First-principles data

Task: estimate the vdW-DF2 result for a Te_Se center (site 2 of 2) in orthorhombic SeS (P2₁2₁2₁, No. 19) (sublattice concentration 1/16).
Answer: theoretical largest energy gap near the Fermi level 1.144 eV and theoretical energy gap between occupied and unoccupied states 1.144 eV

Q: What does HSE06 give for perovskite YVO₃ (Pnma, No. 62) (remark: doubtful)?
A: The theoretical largest energy gap near the Fermi level is 2.399 eV.
Measurements on YVO3 (Pnma) find a band gap of 1.6 eV (orthorhombic distorted perovskite, single crystal, spectroscopic ellipsometry).

Q: What does HSE06 give for Sb substituting for Mo (5-fold site) in TlMo2O2Cl7 (P-1) (1 in 8) (remark: doubtful)?
A: The theoretical largest energy gap near the Fermi level is 2.292 eV.

Q: What does r²SCAN give for Mo substituting for Ca in orthorhombic CaZrO3 (Pnma) (1 in 8)?
A: The theoretical largest energy gap near the Fermi level is 2.223 eV and the theoretical energy gap between occupied and unoccupied states is 1.394 eV.

Task: estimate the DD-PBE0 result for cubic CaSiO₃ perovskite (Pm3̄m, No. 221).
Answer: theoretical largest energy gap near the Fermi level 6.961 eV and theoretical energy gap between occupied and unoccupied states 6.961 eV

Q: What does HSE06 give for a neutral V_As center in orthorhombic InGa₃P₃As (Amm2, No. 38) (32 atoms/cell) (remark: doubtful: the k-mesh, or the interpolation on it, may be too coarse)?
A: The theoretical largest energy gap near the Fermi level is 0.799 eV, the theoretical energy gap between occupied and unoccupied states is 0.000 eV, the total magnetization of the cell is 0.500 μB and the maximum atom-resolved spin moment is 0.081 μB.

Task: estimate the DD-r2SCANH+SOC result for rhombohedral HgZn₂S₃ (R3, No. 146).
Answer: theoretical largest energy gap near the Fermi level 2.359 eV and theoretical energy gap between occupied and unoccupied states 2.359 eV

Q: What does r²SCAN give for a Si_Sb center (6-fold site) in a sheet of Bi₂Sb₂S₃Se₃ (sublattice concentration 1/12)?
A: The theoretical largest energy gap near the Fermi level is 1.099 eV and the theoretical energy gap between occupied and unoccupied states is 0.000 eV.

Q: What does evGW0@r2SCAN give for CdGa4O7 (C2/c)?
A: The theoretical largest energy gap near the Fermi level is 4.026 eV and the theoretical energy gap between occupied and unoccupied states is 4.026 eV.

Task: estimate the HSE06 result for Si substituting for In (site 1 of 2) in YScIn2N4 (P4mm) (1 in 8).
Answer: theoretical largest energy gap near the Fermi level 1.301 eV and theoretical energy gap between occupied and unoccupied states 0.000 eV

Q: What does PBEsol give for orthorhombic SrHfO₃ (Cmcm, No. 63)?
A: The theoretical largest energy gap near the Fermi level is 3.980 eV and the theoretical energy gap between occupied and unoccupied states is 3.980 eV.
In experiments on SrHfO3 (cubic perovskite, Pm-3m), the band gap is 6.1 eV.

Q: What does HSE06 give for a P_O center (next to 1 Te) in gamma-TeO₂ (x_P = 6.25%) (remark: doubtful)?
A: The theoretical largest energy gap near the Fermi level is 1.660 eV.
When undoped TeO2 (α, P41212) is measured, the optical gap is 3.75 eV.

Task: estimate the HSE06 result for a Te_P center (site 6 of 6) in monoclinic InGa₂P₃ (Pm, No. 6) (sublattice concentration 1/12).
Answer: theoretical largest energy gap near the Fermi level 1.589 eV and theoretical energy gap between occupied and unoccupied states 0.000 eV

Task: estimate the HSE06 result for a Na_K center in cubic RbKHgTe (F4̄3m, No. 216) (sublattice concentration 1/8).
Answer: theoretical largest energy gap near the Fermi level 2.234 eV and theoretical energy gap between occupied and unoccupied states 2.234 eV

Task: estimate the TPSS result for a neutral Li vacancy in Li2TeCl6 (P-31m) (27-atom cell).
Answer: theoretical largest energy gap near the Fermi level 2.865 eV and theoretical energy gap between occupied and unoccupied states 0.000 eV

Task: estimate the DD-RSH-CAM result for monoclinic NaH₂I (P2₁/m, No. 11).
Answer: theoretical largest energy gap near the Fermi level 7.356 eV and theoretical energy gap between occupied and unoccupied states 7.356 eV